formula  symmetry  case  functional  cell volume per atom [Å³/atom]  expt.
hexagonal magnesium monosulfide (MgS)  P6₃mc  -1.5% [1-100] uniaxial strain  MACE-MPA-0 (machine-learned potential)  23.1  unstrained MgS (Fm-3m): volume 17.61 Å³/atom (diffraction)
beta-Mg3As2  P-3m1  -  revPBE  22.2  Mg3As2 (Pn-3m): volume 22.70 Å³/atom (diffraction)
monoclinic In₆P₅As  Cm  -1% [001] uniaxial strain  PET-MAD-S 1.6 (machine-learned potential)  26.0  -
tetragonal Al₅P₄As  I-4  -  PET-OMat-S+D3(BJ) (machine-learned potential)  20.7  -
rhombohedral MgTl₂As₂  R-3m  -  DFT-PBE  27.8  -
trigonal scandium monoselenide (ScSe)  P-3m1  -  PBE+D3(BJ)  21.7  ScSe (Fm-3m): volume 20.09 Å³/atom (diffraction)
tetragonal PbBi₂Te₄  I-4m2  -  GFN1-xTB (tight binding)  32.3  -
A-gadolinium sesquioxide  -  -  MACE-MPA-0 (machine-learned potential)  14.4  Gd2O3 (Ia-3): volume 15.80 Å³/atom (293 K, diffraction)